Calculated properties

NiCoB2 [P21/m] by SevenNet-l3i5 (machine-learned potential) => cell volume per atom 7.9 Å3/atom
cubic actinium dihydride [Fm$\bar{3}$m], uniaxially strained by -2.25% along [111] by WC => density of states within about 0.2 eV of the Fermi energy 0.307 states/eV per atom, average band velocity magnitude at E$_{F}$ 5.611 10⁵ m/s
wurtzite boron phosphide [P6$_{3}$mc] by MS2 => incompressibility 176 GPa [observed: BP (zinc blende, F-43m): bulk modulus 173 GPa (elastic measurements)]
monoclinic AsSb$_{3}$SeTe$_{5}$ [Cm] by PBE+D3(BJ) => average distance from the As site to its 5 nearest neighbors 2.901 Å
monoclinic ordered WS$_{1.25}$Se$_{0.75}$ [Pm], Pm configuration, 46% heteroatomic pairs by optB88-vdW => calculated E$_{gap}$ 0.87 eV
tetragonal WNbCo$_{6}$ [P4/mmm] by r²SCAN => density 11.40 g/cm^3, average nearest-neighbor distance 2.510 Å, a-axis lattice constant 3.581 Å, c-axis length 7.159 Å, average distance from the W site to its 12 nearest neighbors 2.512 Å
rhombohedral silver [R$\bar{3}$m] by r²SCAN => cell volume per atom 17.3 Å3/atom [observed: Ag (Fm-3m): volume 17.05 Å³/atom (293 K, diffraction)]
hexagonal ordered Hf$_{0.5}$Ti$_{0.5}$N [P$\bar{6}$m2] by revPBE (remark: doubtful) => average band velocity magnitude at E$_{F}$ 3.994 10⁵ m/s
cubic TiNi$_{4}$Al [F$\bar{4}$3m], biaxially strained by -0.8% in the (001) plane by MEAM (force field) => cell volume per atom 12.2 Å3/atom
tetragonal MnFeNi$_{6}$ [P4/mmm], biaxially strained by -3% in the (001) plane by GGA-PBEsol => cell volume per atom 10.4 Å3/atom
trigonal ScGe$_{2}$SbTe$_{5}$ [P3m1] by rVV10 (remark: without LO-TO splitting) => highest-frequency Γ mode without LO–TO splitting 219 cm-1
cubic Cs$_{2}$MoNaF$_{6}$ [Fm$\bar{3}$m], biaxially strained by -1.2% in the (111) plane by HSE06@PBE => net magnetic moment μ 0.30 μB per atom
rhombohedral manganese selenide [R$\bar{3}$m], biaxially strained by -2% in the (0001) plane by GGA-PBE => strain perpendicular to the (0001) plane 1.839 %
rhombohedral C$_{3}$Si$_{2}$ [R3m], biaxially strained by -1% in the (11$\bar{2}$0) plane by GGA-PBEsol => cell volume per atom 9.5 Å3/atom
orthorhombic ZrGeSi$_{2}$O$_{8}$ [Imm2] by HSE06@PBE => calculated E$_{gap}$ 4.55 eV
Sn2PbSi [Pmm2], +0.75% biaxial strain in the (001) plane by MACE-MPA-0 (machine-learned potential) => cell volume per atom 32.8 Å3/atom
trigonal ordered MgSe$_{0.75}$Te$_{0.25}$ [P3m1], uniaxially strained by +0.8% along [1$\bar{1}$00] by WC => calculated E$_{gap}$ 1.57 eV
trigonal ordered In$_{0.5}$Ga$_{0.5}$Sb [P3m1] by GGA-PBE => min. optical phonon freq. at Γ (imag. as negative) 28.45 cm-1
Zr4AlGe [P-6m2] by GGA-PBE => density of states within about 0.2 eV of the Fermi energy 0.747 states/eV per atom
InGa2P3 [C2221] by GGA-PBE => calculated E$_{g}$^dir 1.359 eV
orthorhombic phosphorus [Cmce], 2 GPa by PBE+D3(BJ) (remark: doubtful) => c-axis length 3.969 Å [observed: P (Cmce): a = 3.316, b = 10.484, c = 4.379 Å (293 K, diffraction, on the paper's own axes)]
monoclinic SbNbCl$_{8}$ [C2/m] by vdW-DF-cx => cell volume per atom 27.0 Å3/atom
monoclinic In$_{4}$Ga$_{2}$P$_{3}$As$_{3}$ [Cm], sheared by +5.4% between the [001] and [010] axes by PET-OMat-S (machine-learned potential) => ΔE vs. the undeformed cell 5.003 meV per atom, shear stress σ$_{s}$ 1.137 GPa
cubic LiAgAuSn [F$\bar{4}$3m] by r²SCAN => density of states within about 0.2 eV of the Fermi energy 0.224 states/eV per atom
hexagonal aluminum phosphide [P$\bar{6}$m2] by SevenNet-l3i5 (machine-learned potential) => cell volume per atom 16.7 Å3/atom
orthorhombic GeSi$_{11}$ [Pmm2], uniaxially strained by +1% along [010] by GGA-PBEsol => a-axis lattice constant 3.860 Å, cell parameter along the b axis 11.71 Å, c-axis length 5.430 Å, density 2.581 g/cm^3, average nearest-neighbor distance 2.362 Å, shortest Ge–neighbor distance in the first coordination shell 2.391 Å
rhombohedral InAlO$_{3}$ [R32] by GGA-PBE => static dielectric constant ε$_{0}$ 14.0
face-centered cubic platinum by GGA-PBEsol => density of states within about 0.2 eV of the Fermi energy 1.798 states/eV per atom, average band velocity magnitude at E$_{F}$ 4.331 10⁵ m/s, Hill shear modulus 65.62 GPa, VRH-averaged elastic modulus E 183.1 GPa, single-crystal elastic constant C11 357.5 GPa, single-crystal elastic constant C12 256.5 GPa [observed: shear modulus 59.7 GPa, Young's modulus 173 GPa (293 K, 99.9% Pt), C11 346 GPa (single crystal), C12 250.7 GPa (single crystal, 300 K)]
rhombohedral tin(II) telluride [R$\bar{3}$m], with the lattice vectors of GeTe by vdW-DF-cx (remark: doubtful) => density of states within about 0.2 eV of the Fermi energy 0.071 states/eV per atom
rhombohedral SbFeSe$_{3}$ [R3], uniaxially strained by +0.8% along [11$\bar{2}$0] by SevenNet-0 (machine-learned potential) => cell volume per atom 21.3 Å3/atom
Sc4InN5 [R-3m], -1.5% uniaxial strain along [11-20] by r²SCAN => calculated E$_{g}$^dir 1.666 eV
hexagonal zinc sulphide [P6$_{3}$mc], uniaxially strained by +0.75% along [0001] by GGA-PBEsol => calculated E$_{gap}$ 2.06 eV [observed: unstrained ZnS (phase not stated): band gap 3.7 eV (0 K)]